DFT results

Within GGA-PBEsol, AlGaO3 (R-3) (+3% biaxial strain in the (0001) plane, other dimensions held) is found to have an average electron effective mass of 0.29 mₑ.

orthorhombic BaZnOS (barium zinc oxysulfide) (Cmcm) (-1% [100] uniaxial strain) was studied in r²SCAN, where its E$_{strained}$ − E$_{unstrained}$ equals 0.650 meV atom⁻¹ and its tension-positive uniaxial stress equals -1.069 GPa.

Cu2AlGaO4 (P-3m1) was studied in WC (remark: doubtful), where its m$_{h}$* (harmonic average over directions) equals 8.021 mₑ.

Within GGA-PBEsol, Sc3BSn (Pm-3m) (on the lattice of Sc3BPb) is found to have a polycrystalline P-wave velocity of 6.343 km/s, a polycrystalline transverse sound velocity of 4.002 km/s and a Debye characteristic temperature from elastic data of 484.8 K.

Li6FePb2 (P-62m) was studied in GGA-PBEsol, where its cell volume per atom equals 18.6 Å^3/atom.

Within LDA, tetragonal ScBa$_{2}$NbO$_{6}$ (P4/mmm) (+4.5% isotropic strain within the (001) plane) is found to have a calculated electronic band gap of 0.46 eV.

SnO2 (Fd-3m) was studied in rigid-ion Morse (force field), where its cell volume per atom equals 29.0 Å^3/atom. In the lab, SnO2 (P42/mnm) shows a volume of 11.92 Å³/atom (diffraction).

tetragonal Gd$_{2}$AuSn$_{4}$ (P$\bar{4}$m2) (-1.2% [100] uniaxial strain) was studied in GGA-PBEsol, where its cell volume per atom equals 25.4 Å^3/atom.

Within GGA-PBE, orthorhombic CaFe$_{2}$Ni$_{3}$As$_{3}$ (Cmcm) is found to have a cell volume per atom of 14.9 Å^3/atom.

Within mBJ, rhombohedral ScAgF$_{4}$ (R$\bar{3}$m) (remark: doubtful) is found to have an average electron effective mass of 2.38 mₑ.

Within GW (G₀W₀@PBEsol), 4H-carborundum (P6$_{3}$mc) (+1.2% isotropic strain within the (0001) plane) is found to have a calculated electronic band gap of 3.04 eV. Experiment gives unstrained SiC (4H polytype, P63mc) a band gap of 3.26 eV.

Within GGA-PBEsol, trigonal Ga$_{2}$NAs (P3m1) is found to have a cell volume per atom of 17.0 Å^3/atom.